Calculated properties

With SevenNet-0 (machine-learned potential), we obtain for In2SnSiO7 in #8 a formation energy of -1.9 eV per atom.
With GGA-PBEsol, we obtain for BaSrNb2O6 in Fm-3m a formation energy of -2.9 eV per atom.
Calculations on ordered Hf0.5Ti0.5O2 in #4 with WC (remark: doubtful: it includes the strain energy of another functional's geometry) yield a formation energy of -3.3 eV per atom. In the lab, HfTiO4 (orthorhombic alpha-PbO2 type, disordered, Pbcn) shows a formation enthalpy of -2034 kJ/mol (powder, 298 K, oxide-melt solution calorimetry with tabulated oxide enthalpies).
Calculations on ordered Al0.75Ga0.25P0.5As0.5 in #6 with GGA-PBEsol yield a formation energy of -0.5 eV per atom.